Computed values

PBEsol run on orthorhombic SnSiO₄ (Imm2) (remark: doubtful) finished: direction-averaged hole mass mh (harmonic mean) = 3.028 m₀
PBE run on hexagonal PbSiC₂ (P6₃mc) finished: density ρ = 7.495 g cm⁻³, avg. NN distance rNN = 1.982 Å, unit cell dimension a = 3.417 Å, unit cell dimension c = 11.37 Å, average distance from the Pb site to its 4 nearest neighbors = 2.230 Å
PET-OMat-S+D3(BJ) (machine-learned potential) run on α-beryllium bromide, -3.6% strain applied along the [001] axis finished: average volume per atom = 25.8 A^3/atom [experiment: unstrained BeBr2 (Ibam): volume = 26.77 Å³/atom (diffraction)]
rigid-ion Morse (force field) run on trigonal SnSi₃O₈ (P3m1) finished: lowest optical phonon frequency at Γ (imaginary shown as negative) = -170.4 cm⁻¹
PBE run on cubic PdGeAs (F-43m) finished: ΔEf = -0.19 eV per atom
r²SCAN+D3(BJ) run on Ga2AlBP4 (Pmm2) (remark: doubtful) finished: direction-averaged hole mass mh (harmonic mean) = 1.061 m₀
PBE run on wurtzite gallium nitride (P6₃mc) finished: elastic stiffness constant C33 = 353.5 GPa, elastic stiffness constant C44 = 88.92 GPa, Poisson's ratio from the Hill-averaged bulk and shear moduli = 0.249, calculated Vickers hardness (empirical relation) = 15.65 GPa, longitudinal sound speed in the polycrystalline material = 7.247 km/s, aggregate shear-wave velocity VS = 4.188 km/s [experiment: C33 = 398 GPa (wurtzite, single crystal, bulk), C44 = 105 GPa (wurtzite), Poisson's ratio = 0.23 (biaxial strain, survey of literature data, x-ray lattice strain), Vickers hardness = 12 GPa (wurtzite, single crystal, 2 N load, average, as-grown, Vickers indentation), longitudinal speed of sound = 7.799 km/s (single crystal, average of measured single-crystal elastic constants), transverse speed of sound = 4.44 km/s (from the single-crystal elastic constants)]
HSEsol run on tetragonal AlNi₂O₄ (I4₁/amd) (remark: not the ground state) finished: net magnetization = 0.00 μ_B/atom
LDA run on monoclinic PtTaSe₄ (P2/m), at 1 gigapascals finished: density of states within about 0.2 eV of the Fermi energy = 0.572 states/eV per atom
rSCAN run on Cs2CuF6 (Fm-3m), -4.5% biaxial strain in the (001) plane finished: net magnetization = 0.11 μ_B/atom
PBE+D3(BJ) run on trigonal SnGeSe₄ (P-3m1), under +4.5% shear between [0001] and [1-100] finished: density of states within about 0.4 eV of the Fermi energy = 0.261 states/eV per atom, E_strain = 0.260 meV per atom, shear stress component = 0.159 GPa
PET-OMat-S (machine-learned potential) run on orthorhombic Ni₃Ru₅ (Pmm2) finished: bulk elastic modulus = 256 GPa
SevenNet-l3i5 (machine-learned potential) run on orthorhombic Ti₃HfO₈ (Cmmm), under biaxial strain of +0.5% in the (001) plane finished: E_strain = 0.562 meV per atom, mean in-plane stress (negative in compression) = 1.594 GPa
PBE run on cubic SiC₇ (P-43m), ε_biax = +2.4% in the (001) plane, all other strains zero (remark: without LO-TO splitting) finished: highest-frequency Γ mode without LO–TO splitting = 1164 cm⁻¹
GFN1-xTB (tight binding) run on orthorhombic AlGa₂As₃ (Imm2), under biaxial strain of +2% in the (001) plane (remark: without LO-TO splitting) finished: highest-frequency Γ mode without LO–TO splitting = 310 cm⁻¹
PET-OMat-S (machine-learned potential) run on WTaS2Te2, sheet (remark: without LO-TO splitting) finished: highest-frequency Γ mode without LO–TO splitting = 354 cm⁻¹
PET-OMat-S (machine-learned potential) run on hexagonal MoCr₄NbC₆ (P-6m2) finished: ΔEf = -0.04 eV per atom
PBEsol+U run on orthorhombic SnCrCuS₄ (Imma), under +4.5% shear between [100] and [001] finished: net magnetization = 0.00 μ_B/atom
MACE-MPA-0 (machine-learned potential) run on trigonal LiBSe₂ (P3m1), under biaxial strain of +3% in the (0001) plane finished: lowest optical phonon frequency at Γ (imaginary shown as negative) = 79.75 cm⁻¹
PBEsol run on cubic Ti₄FeMnO₈ (F-43m), ε_biax = +2% in the (001) plane, all other strains zero finished: avg. NN distance rNN = 2.011 Å, shortest Ti–neighbor distance in the first coordination shell = 2.044 Å, longest Ti–neighbour distance in the first coordination sphere = 2.064 Å
r²SCAN run on tetragonal Ti₂SrBaSe₆ (P4/mmm) (remark: doubtful) finished: density of states within about 0.2 eV of the Fermi energy = 0.275 states/eV per atom
PBEsol run on tetragonal VTiHfN₃ (I4mm), under biaxial strain of -1% in the (001) plane finished: strain component in the direction normal to (001) = 0.490 %
mBJ run on CsAuF2 (R-3m) finished: electron effective mass = 0.62 m₀
r²SCAN run on C15 Al₂Ca (Fd-3m), at 1.5 gigapascals finished: density of states within about 0.2 eV of the Fermi energy = 0.421 states/eV per atom